Simulation summary

- rutile SnO2 in No. 136, biaxially strained by +1% in the (100) plane: rigid-ion Morse (force field) (remark: without LO-TO splitting) highest phonon wavenumber at q = 0 (without LO–TO splitting) 848 cm-1 [experimental value: unstrained SnO2 (P42/mnm): highest zone-centre phonon = 781 cm⁻¹ (Raman)]
- hexagonal BN, +1.5% [1-100] uniaxial strain: GFN1-xTB (tight binding) (remark: without LO-TO splitting) highest phonon wavenumber at q = 0 (without LO–TO splitting) 1234 cm-1 [experimental value: unstrained BN (hexagonal, AA' stacking, P63/mmc): highest zone-centre phonon = 1366 cm⁻¹ (Raman spectroscopy)]
- Ca2InSbO6 in C2/m: DFT-HSE06 (remark: without LO-TO splitting) highest phonon wavenumber at q = 0 (without LO–TO splitting) 760 cm-1
- NaLuBi2O6 (sodium lutetium bismuth oxide) in No. 146: SevenNet-0 (machine-learned potential) (remark: without LO-TO splitting) highest phonon wavenumber at q = 0 (without LO–TO splitting) 476 cm-1
- zinc blende CdSe in No. 216, -0.8% [111] uniaxial strain: DFT-r2SCAN (remark: without LO-TO splitting) highest phonon wavenumber at q = 0 (without LO–TO splitting) 165 cm-1 [experimental value: unstrained CdSe (zincblende, F-43m): zone-centre TO phonon = 169 cm⁻¹ (300 K)]
- Ca3NBi in No. 194: DFT-r2SCAN (remark: without LO-TO splitting) highest phonon wavenumber at q = 0 (without LO–TO splitting) 602 cm-1
- SnB2TiS6 in R-3, -0.5% biaxial strain in the (0001) plane: DFT-r2SCAN (remark: without LO-TO splitting) highest phonon wavenumber at q = 0 (without LO–TO splitting) 817 cm-1
- CaCu2Se2 (calcium copper selenide) in No. 164: DFT (LDA) (remark: without LO-TO splitting) highest phonon wavenumber at q = 0 (without LO–TO splitting) 225 cm-1
- GdKO2 in R-3m: DFT-PBEsol (remark: without LO-TO splitting) highest phonon wavenumber at q = 0 (without LO–TO splitting) 489 cm-1
- ScCdGaAl intermetallic in No. 47: DFT-HSE06 (remark: without LO-TO splitting) highest phonon wavenumber at q = 0 (without LO–TO splitting) 286 cm-1
- B3PAsSb in Cm: PET-OMAD-S (machine-learned potential) (remark: without LO-TO splitting) highest phonon wavenumber at q = 0 (without LO–TO splitting) 758 cm-1
- ZrTi2GeO8 in No. 82, lattice fixed to that of Hf2ZrGeO8: DFT-PBEsol (remark: without LO-TO splitting) highest phonon wavenumber at q = 0 (without LO–TO splitting) 690 cm-1
- WMo2S5Te in No. 156: GFN1-xTB (tight binding) (remark: doubtful: it relaxed to a cell whose proportions differ from the given one's by over 8%; without LO-TO splitting) highest phonon wavenumber at q = 0 (without LO–TO splitting) 446 cm-1
- WRuCo2 intermetallic in No. 123: HSE12s (remark: without LO-TO splitting) highest phonon wavenumber at q = 0 (without LO–TO splitting) 325 cm-1
- HfIn3N4 (hafnium indium nitride) in No. 221, biaxially strained by -0.8% in the (110) plane: DFT-PBEsol (remark: without LO-TO splitting) highest phonon wavenumber at q = 0 (without LO–TO splitting) 482 cm-1
- Sn2Ge3SiN8 in R3m, -0.75% uniaxial strain along [0001]: DFT-PBEsol (remark: without LO-TO splitting) highest phonon wavenumber at q = 0 (without LO–TO splitting) 881 cm-1